DFT results

TiPt₃S₃Te₄Se [Cm], (100) in-plane biaxial strain of +1.6%; r2SCAN+D3(BJ); cell length a 23.10 Å; unit-cell edge length b 3.804 Å; c lattice constant 6.421 Å; ρ 7.899 g/cm³; average nearest-neighbor distance 2.507 Å; smallest first-neighbour distance of sulfur 2.368 Å
carbon ditelluride [Cmce], under an applied pressure of 3 GPa; r2SCAN+D3(BJ); cell length a 6.164 Å; unit-cell edge length b 5.886 Å; c lattice constant 8.834 Å; ρ 5.537 g/cm³; average nearest-neighbor distance 1.913 Å; smallest first-neighbour distance of carbon 1.913 Å
BaLaAgSe₃ [P2₁/m]; DFT (r2SCAN); cell length a 9.038 Å; unit-cell edge length b 4.363 Å; c lattice constant 9.552 Å; ρ 5.637 g/cm³; average nearest-neighbor distance 2.908 Å; β (conventional cell) 103.7 deg
spinel nickel germanate, under an applied pressure of 5 GPa; hybrid DFT (HSE06); cell length a 8.165 Å; ρ 6.198 g/cm³; average nearest-neighbor distance 1.844 Å; smallest first-neighbour distance of nickel 2.043 Å; largest Ni–ligand distance in the first coordination shell 2.043 Å; volumetric strain -2.276 %; vs measured: Ni2GeO4 (Fd-3m) at ambient pressure: a = 8.218 Å (powder XRD)